{"compound": "pyrite cobalt disulfide", "method": "r2SCAN meta-GGA", "length of lattice vector a [Å]": 5.523, "observed": "a = 5.52 Å (pyrite type)"}
{"compound": "M-type LuTaO4", "space_group": "C2/c", "method": "r2SCAN meta-GGA", "length of lattice vector a [Å]": 6.917, "b-axis length [Å]": 10.83, "unit-cell parameter c [Å]": 5.025, "angle β between the conventional lattice vectors a and c [deg]": 131.0}
{"compound": "Ti3Sr2BaO9", "space_group": "P-3m1", "system": "niobium substituting for titanium (site 1 of 2), substituted fraction x = 1/6", "method": "r2SCAN meta-GGA", "length of lattice vector a [Å]": 5.605, "unit-cell parameter c [Å]": 6.871, "mean distance between the dopant and its 6 nearest neighbours [Å]": 1.990, "ΔV_atom/V_atom [%]": 1.683}
{"compound": "Ag3SiF7", "space_group": "Cm", "system": "gallium substituting for silicon, substituted fraction x = 1/4", "method": "DFT (PBEsol)", "length of lattice vector a [Å]": 8.494, "b-axis length [Å]": 7.133, "unit-cell parameter c [Å]": 5.745, "mean distance between the dopant and its 6 nearest neighbours [Å]": 1.910, "ΔV_atom/V_atom [%]": -1.224}
{"compound": "IrBa6O2", "space_group": "C2/m", "system": "lanthanum substituting for barium (next to 3 O), substituted fraction x = 1/18", "method": "r2SCAN meta-GGA", "length of lattice vector a [Å]": 14.82, "b-axis length [Å]": 4.415, "unit-cell parameter c [Å]": 12.29, "mean distance between the dopant and its 3 nearest neighbours [Å]": 2.252, "ΔV_atom/V_atom [%]": -1.966}
{"compound": "V3Ti3C5N", "space_group": "P4/mmm", "method": "r2SCAN meta-GGA", "length of lattice vector a [Å]": 2.992, "unit-cell parameter c [Å]": 12.64}
{"compound": "Pt2Se3Te", "space_group": "P3m1", "method": "r2SCAN+D3(BJ)", "length of lattice vector a [Å]": 3.819, "unit-cell parameter c [Å]": 20.57}
{"compound": "hexagonal Ga2S3", "space_group": "P61", "method": "HSE06 hybrid DFT", "length of lattice vector a [Å]": 6.522, "unit-cell parameter c [Å]": 18.16, "observed": "a = 6.385, c = 18.04 Å (diffraction structure determination)"}
{"compound": "ZnBaGe3", "space_group": "I4mm", "system": "gold substituting for zinc, substituted fraction x = 1/5", "method": "r2SCAN meta-GGA", "length of lattice vector a [Å]": 4.731, "unit-cell parameter c [Å]": 10.10, "mean distance between the dopant and its 5 nearest neighbours [Å]": 2.642, "ΔV_atom/V_atom [%]": 0.267}
{"compound": "Au2Ba3Ge4", "system": "(001) slab, ~9 Å thick, indexed on the ordered crystal's axes", "method": "DFT (PBEsol)", "length of lattice vector a [Å]": 4.411, "b-axis length [Å]": 12.39, "average nearest-neighbor distance [Å]": 2.812, "separation of the outermost nuclei along the surface normal [Å]": 6.599}
{"compound": "AlGa6N3P4", "space_group": "R3m", "method": "r2SCAN meta-GGA", "length of lattice vector a [Å]": 3.580, "unit-cell parameter c [Å]": 61.53}
{"compound": "CdZnTe2", "space_group": "P3m1", "system": "antimony substituting for tellurium (site 5 of 6), substituted fraction x = 1/18", "method": "r2SCAN meta-GGA", "length of lattice vector a [Å]": 4.440, "unit-cell parameter c [Å]": 22.31, "mean distance between the dopant and its 4 nearest neighbours [Å]": 2.743, "ΔV_atom/V_atom [%]": -0.419}
{"compound": "PbCs2Te2", "space_group": "C2/c", "system": "phosphorus substituting for tellurium, substituted fraction x = 1/12", "method": "r2SCAN meta-GGA", "length of lattice vector a [Å]": 11.38, "b-axis length [Å]": 15.68, "unit-cell parameter c [Å]": 7.804, "mean distance between the dopant and its 2 nearest neighbours [Å]": 2.697, "ΔV_atom/V_atom [%]": -1.946}
{"compound": "MnZrP", "space_group": "Pnma", "method": "DFT (PBEsol)", "length of lattice vector a [Å]": 6.368, "b-axis length [Å]": 3.601, "unit-cell parameter c [Å]": 7.398, "ρ [g/cm3]": 6.937, "average nearest-neighbor distance [Å]": 2.443, "smallest interatomic separation [Å]": 2.341, "observed": "a = 6.417, b = 3.652, c = 7.506 Å (orthorhombic TiNiSi-type, single crystal, 293 K, Pnma setting, single-crystal X-ray diffraction, on the paper's own axes)"}
{"compound": "RuN2 (ruthenium dinitride)", "space_group": "Pnnm", "system": "carbon substituting for nitrogen, 12.5% C-doped", "method": "r2SCAN meta-GGA", "length of lattice vector a [Å]": 4.027, "b-axis length [Å]": 4.850, "unit-cell parameter c [Å]": 2.786, "⟨dNN⟩ at the dopant site [Å]": 1.305, "ΔV_atom/V_atom [%]": 0.659}
{"compound": "Co3Ta", "space_group": "I4/mmm", "method": "r2SCAN meta-GGA", "length of lattice vector a [Å]": 3.609, "unit-cell parameter c [Å]": 14.39}